Simulation summary

Y5N (C2/m, No. 12) by r²SCAN -> average DOS within approximately ±0.4 eV of the Fermi level 1.077 states/eV per atom
PtPd2ZrSc2 (Immm, No. 71) by WC -> average DOS within approximately ±0.4 eV of the Fermi level 0.578 states/eV per atom
WTaSe3S (Pm, No. 6) by r2SCAN+D3(BJ) -> average DOS within approximately ±0.4 eV of the Fermi level 0.464 states/eV per atom, maximum zone-centre phonon frequency ω_max of the modelled cell 367.8 cm⁻¹
Al4La4SeS (C2/m, No. 12) by GGA-PBEsol -> average DOS within approximately ±0.4 eV of the Fermi level 0.420 states/eV per atom, isotropic shear modulus μ (Hill approximation) 46.79 GPa, VRH Young's modulus 115.0 GPa, maximum zone-centre phonon frequency ω_max of the modelled cell 410.5 cm⁻¹, mixing enthalpy with respect to R-3m La2Al2Se and R-3m La2Al2S 2.202 meV per atom, isotropic Poisson ratio (VRH) 0.229
PdIn (Pm-3m) by r²SCAN -> average DOS within approximately ±0.4 eV of the Fermi level 0.314 states/eV per atom
Mo6WNb3 (Amm2, No. 38) by optB86b-vdW -> average DOS within approximately ±0.4 eV of the Fermi level 0.499 states/eV per atom
ordered Ta0.75Nb0.25Se2 (R-3m, No. 166) by r2SCAN+D3(BJ) -> average DOS within approximately ±0.4 eV of the Fermi level 0.487 states/eV per atom
Sn4Ga2Pt2SrBa (Amm2, No. 38) by r²SCAN -> average DOS within approximately ±0.4 eV of the Fermi level 0.336 states/eV per atom, maximum zone-centre phonon frequency ω_max of the modelled cell 203.2 cm⁻¹, mixing enthalpy with respect to I4mm BaPtGaSn2 and I4mm SrPtGaSn2 1.506 meV per atom
Sn4Se3S3 (P2/m) by HSE -> average DOS within approximately ±0.4 eV of the Fermi level 0.306 states/eV per atom
Ga3La4Si5 (Cm, No. 8), with the lattice vectors of Sc4Ga3Si5 by r2SCAN+SOC -> average DOS within approximately ±0.4 eV of the Fermi level 0.521 states/eV per atom
SnCuZr (P-6m2, No. 187) by GGA-PBEsol -> average DOS within approximately ±0.4 eV of the Fermi level 0.429 states/eV per atom, isotropic shear modulus μ (Hill approximation) 66.64 GPa, VRH Young's modulus 168.9 GPa, C11 220.1 GPa, C12 92.98 GPa, C13 77.47 GPa
SnZrSe4 (P2/m, No. 10) by r2SCAN+D3(BJ)-ATM -> average DOS within approximately ±0.4 eV of the Fermi level 0.231 states/eV per atom, mixing enthalpy with respect to R-3m SnSe2 and R-3m ZrSe2 59.52 meV per atom
NiCoCa2N2 (Pmmm, No. 47) by OFR2 -> average DOS within approximately ±0.4 eV of the Fermi level 0.599 states/eV per atom
VCo (Cmmm) by vdW-DF3-opt2 -> average DOS within approximately ±0.4 eV of the Fermi level 1.193 states/eV per atom
Sc6Se3TeO2 (C2/m, No. 12) by r²SCAN -> average DOS within approximately ±0.4 eV of the Fermi level 0.535 states/eV per atom, maximum zone-centre phonon frequency ω_max of the modelled cell 319.1 cm⁻¹, mixing enthalpy with respect to R-3m Sc2SeTe and R-3m Sc2SeO 176.0 meV per atom
GaRhWTi (Imm2, No. 44) by OFR2 -> average DOS within approximately ±0.4 eV of the Fermi level 1.225 states/eV per atom
CdZnLa (P6_3/mmc, No. 194) by r²SCAN -> average DOS within approximately ±0.4 eV of the Fermi level 0.816 states/eV per atom, maximum zone-centre phonon frequency ω_max of the modelled cell 154.5 cm⁻¹
Al2Mo3V3C4 (P-3m1, No. 164) by r2SCAN+SOC -> average DOS within approximately ±0.4 eV of the Fermi level 0.659 states/eV per atom
Y3ScO (Pm-3m) by OFR2 -> average DOS within approximately ±0.4 eV of the Fermi level 1.182 states/eV per atom
Al3Ti3Si2C4 (P-3m1, No. 164) by GGA-PBEsol -> average DOS within approximately ±0.4 eV of the Fermi level 0.273 states/eV per atom
InCo3N (Pm-3m, No. 221) by WC -> average DOS within approximately ±0.4 eV of the Fermi level 0.771 states/eV per atom, spin polarisation near the Fermi level -39.31 %, max. atomic spin moment m_s 0.893 μ_B
monoclinic wolframite-type WCuO4, under biaxial strain of +3% in the (010) plane, other dimensions fixed by vdW-DF-cx (remark: not the ground state; doubtful: the run may have ended in a false, metastable or unconverged electronic or spin state) -> average DOS within approximately ±0.4 eV of the Fermi level 0.444 states/eV per atom, max. atomic spin moment m_s 0.000 μ_B [experiment: unstrained WCuO4 (triclinic cuproscheelite, P-1): ordered moment = 0.67 μB (for Cu)]
AuAl (P4/nmm) by LDA -> average DOS within approximately ±0.4 eV of the Fermi level 0.274 states/eV per atom
ordered Hf0.5Zr0.5V5 (C2/m, No. 12), ε_biax = +1.6% in the (001) plane by r2SCAN+SOC -> average DOS within approximately ±0.4 eV of the Fermi level 1.554 states/eV per atom